Calculated properties

Measurements on Fe2CoGa (Fm-3m) find a volume of 11.99 Å³/atom (diffraction). r2SCAN predicts that Fe2CoGa (F-43m, #216) has a volume of 11.8 Å³ per atom.
r²SCAN+rVV10 predicts that the (010) surface of Ba2ZnP2 (Ibam) has a surface energy of 0.48 J/m².
r2SCAN gives the (110) surface of Sr4CoSbO8 (Cmmm) a surface energy of 0.95 J/m².
r2SCAN predicts that Mn5GeSi2 (Amm2) has a density of 6.41 g/cm³, an energy above competing phases of 9 meV/atom, a cohesive energy of 3.98 eV/atom and a states at Fermi level of 0.33 per eV per atom.
isotropic Eliashberg theory in PBEsol predicts that orthorhombic Ni3Sb has a superconducting temperature by isotropic Eliashberg theory of 0.0 K.
HSE06 gives double perovskite Sr2GdRuO6 a calculated band gap of 2.36 eV.
G0W0 from r²SCAN (with r²SCAN's spin-orbit coupling added) gives chalcopyrite CdSiAs2 a calculated least direct gap by G0W0 with spin-orbit coupling of 1.53 eV and a calculated excess of the least direct gap over the band gap by G0W0 with spin-orbit coupling of 0.00 eV.
r2SCAN predicts that GdVO3 (Pnma) has a formation energy of -3.25 eV per atom.